Computed values

With HISS+SOC, we obtain for Br2 O6 Sb4 Sr1 (space group I4/mmm) (biaxial ε∥ = +0.75%, (001) plane) a calculated band gap of 1.42 eV.
With rev-vdW-DF2+SOC, we obtain for Heusler ZrCo2Al a calculated band gap of 0.00 eV.
With GGA-PBEsol, we obtain for As3Al5N7P (space group P3m1) (on the lattice of In3Al5N7P) a calculated band gap of 0.00 eV.
With HSE12, we obtain for Ge4SeTe3 (space group Cm) (-3.6% biaxial strain in the (001) plane) a calculated band gap of 0.54 eV.
Calculations on Cr1 Mo2 N4 Ru1 (space group P-3m1) (9% unlike-species pairs, P-3m1 ordering) with PBEsol+DMFT yield a calculated band gap of 0.00 eV.
With GGA-PBEsol, we obtain for Lu1 Rb1 S2 (space group P63/mmc) a calculated band gap of 2.13 eV. When Lu1 Rb1 S2 (R-3m) is measured, the band gap is 4.0 eV (doped, band edge in photoluminescence excitation).
With r2SCAN0, we obtain for Pb2 S5 Zn3 (space group R3m) (3 GPa) a calculated band gap of 1.91 eV.
Calculations on Cu4 Ni1 Sn1 (space group C2) with HSE12s yield a calculated band gap of 0.00 eV.